Simulation summary

## NiFe (space group P4/mmm, no. 123), (1 1 0) facet, thickness t = 3.4 Å
GGA-PBEsol results
work function Φ: 4.67 eV

## rhenium (Re) (space group P63/mmc, no. 194), (0001) facet, thickness t = 11.2 Å
WC results
work function Φ: 5.17 eV
observed: Re (hcp, P63/mmc): work function 5.5 eV ((0001) face, highest reported value)

## CoFe, film with its surfaces parallel to the (100) planes, ~8 Å thick, outermost Fe replaced by Pt
GGA-PBE results
work function Φ: 4.89 eV

## anti-CdCl2-type diyttrium carbide, (11-20) facet, thickness t = 5.3 Å
r²SCAN results
work function Φ: 2.98 eV
observed: Y2C (R-3m): work function 2.9 eV (polycrystal, photoelectron spectroscopy)

## PdNiSi4 (space group R-3m, no. 166), (11-20) facet, thickness t = 7.9 Å
r²SCAN results
work function Φ: 4.69 eV

## 2H-tantalum disulfide, 2D slab, thickness 1 layer
LDA results
work function Φ: 6.14 eV
observed: TaS2 (P63/mmc): work function 5.6 eV

## CoNiSi2 (space group Pmc21, no. 26), (0 1 0) facet, thickness t = 5.7 Å
rev-vdW-DF2 results
work function Φ: 4.60 eV

## iron monosilicide (FeSi), film with its surfaces parallel to the (10-10) planes, ~7 Å thick, outermost Si replaced by Ge
LDA results
remark: doubtful
work function Φ: 4.64 eV

## rhombohedral Bi (space group R-3m), (0001) surface, 15.5 Å film
revPBE results
work function Φ: 3.97 eV
observed: Bi (R-3m): work function 4.23 eV (photoelectric)

## C40 TaSi2 (space group P6422), (0001) surface, 4.4 Å film
r²SCAN results
work function Φ: 4.34 eV
observed: TaSi2 (P6222): work function 4.71 eV (298 K)

## TiSb2 (space group I4/mcm), (101) surface, 4.3 Å film
GGA-PBEsol results
work function Φ: 4.52 eV

## ZrGe2 (space group Cmcm), (010) surface, 7.4 Å film
GGA-PBE results
work function Φ: 4.02 eV